DFT (r2SCAN) predicts that cubic AgNi₂Sn [Fm3̄m] has a calculated energy gap of 0.00 eV. DFT (r2SCAN) predicts that CsCl-type MgRh [Pm3̄m] has an electron-phonon resistivity at 300 K of 4.3 uOhm cm. PET-OMat-S (machine-learned potential) gives CrB-type NbB a mean atomic volume of 11.6 Å^3/atom. Measurements on it find a volume of 11.39 Å³/atom (diffraction). GW (G0W0 from PBEsol) gives w-BN [P6₃mc] (+1.6% biaxial strain in the (11-20) plane) a calculated lowest direct band-gap energy E_dir of 10.04 eV. In the lab, BN (hexagonal (layered), P63/mmc) shows a smallest direct gap of 6.42 eV (film, 300 K, photocurrent excitation spectroscopy).